Simulation summary

With r²SCAN+U, we obtain for delafossite CuGaO2 [R-3m] a bulk modulus of 172 GPa. In experiments on it, the bulk modulus is 202 GPa (delafossite, powder). With r²SCAN+rVV10, we obtain for tetragonal Zn3Rh4As [P4/mmm] a bulk modulus of 208 GPa. Calculations on orthorhombic Si2N3H (silicon nitride imide) [Cmc2_1] with r²SCAN+rVV10 yield a bulk modulus of 112 GPa. With r²SCAN, we obtain for BaFeO3 [P4/mbm] a bulk modulus of 124 GPa. Experiment gives BaFeO3 (Pm-3m) a bulk modulus of 120 GPa (powder X-ray diffraction in a diamond-anvil cell to 50 GPa). With r²SCAN, we obtain for rhombohedral ordered Ba0.8Sr0.2O [R-3m] a bulk modulus of 79 GPa. With r²SCAN, we obtain for trigonal PtTe5 [P-3m1] a bulk modulus of 22 GPa. With r²SCAN, we obtain for tetragonal AlGa2Mn5 [I4/mmm] a bulk modulus of 73 GPa. Calculations on orthorhombic In5Ag2Ba [Immm] with r²SCAN yield a bulk modulus of 50 GPa. With r²SCAN, we obtain for cubic Co21Mo2B6 [Fm-3m] a bulk modulus of 244 GPa. Calculations on Cd2Ge2As3N [C2] with r²SCAN yield a bulk modulus of 74 GPa. With r²SCAN, we obtain for tetragonal RuCeGe5 [I4/mcm] a bulk modulus of 95 GPa. With r²SCAN+rVV10, we obtain for half-Heusler BiPdLa a bulk modulus of 80 GPa. Calculations on tetragonal CdAu4Pd4 [I4/mmm] with r²SCAN yield a bulk modulus of 159 GPa. Calculations on CsNa2Sb [Pmmn] with r²SCAN+rVV10 yield a bulk modulus of 13 GPa. With r²SCAN, we obtain for rhombohedral Al7Au3Tm [R-3c] a bulk modulus of 115 GPa. Calculations on cubic Ta (tantalum) [Im-3m] with r²SCAN yield a bulk modulus of 204 GPa. Experiment gives it a bulk modulus of 196.3 GPa. Calculations on hexagonal BaZnCO3F2 [P6_3/m] with r²SCAN yield a bulk modulus of 70 GPa. With r²SCAN, we obtain for Th3AuC [Cmcm] a bulk modulus of 86 GPa. With r²SCAN, we obtain for rhombohedral NbCa3O6 [R-3] a bulk modulus of 109 GPa. Calculations on monoclinic V3ZrO9 [P2_1] with r²SCAN+U yield a bulk modulus of 69 GPa. With r²SCAN, we obtain for monoclinic Ru2Y5O12 [C2/m] a bulk modulus of 167 GPa. Calculations on SbSiTe3 [R-3] with r²SCAN+rVV10 yield a bulk modulus of 25 GPa. With r²SCAN, we obtain for NaTi2O4 [Pnma] a bulk modulus of 158 GPa. Calculations on orthorhombic NiErGeSi2 [Cmmm] with r²SCAN yield a bulk modulus of 124 GPa. With r²SCAN, we obtain for tetragonal Ir2NbTi [P4/mmm] a bulk modulus of 261 GPa. With r²SCAN, we obtain for monoclinic MgBF5 [C2/c] a bulk modulus of 34 GPa. Calculations on triclinic Ni3CuO6 [P-1] with r²SCAN yield a bulk modulus of 110 GPa. With r²SCAN, we obtain for Eu2CoRu3Ge4 [P-4m2] a bulk modulus of 104 GPa. Calculations on monoclinic GaMnCuSe3 [Cm] with r²SCAN+rVV10 yield a bulk modulus of 65 GPa. With r²SCAN, we obtain for tetragonal SnAlNi6 [P4/mmm] a bulk modulus of 192 GPa. Calculations on monoclinic ZnCd2Te3 [Cc] with r²SCAN+rVV10 yield a bulk modulus of 46 GPa. With r²SCAN+rVV10, we obtain for AlN (aluminum nitride) a bulk modulus of 212 GPa. As measured, AlN (P63mc) has a bulk modulus of 207.9 GPa (wurtzite).